Benchmark for Cu3TaS4 (P-43m)

Lattice constant a
- calculated, r2SCAN: 5.304 Å
- expt.: 5.514 Å (powder)
- expt.: 5.519 Å (powder, X-ray diffraction)
- expt.: 5.504 Å (powder)

Band gap
- calculated, r2SCAN: 0.65 eV
- calculated, HSE06: 1.47 eV
- calculated, revTPSS: 0.55 eV
- calculated, LDA: 0.48 eV
- calculated, PBEsol: 0.50 eV
- calculated, optB88-vdW: 0.50 eV
- calculated, TM: 0.59 eV
- expt.: 2.75 eV (sulvanite)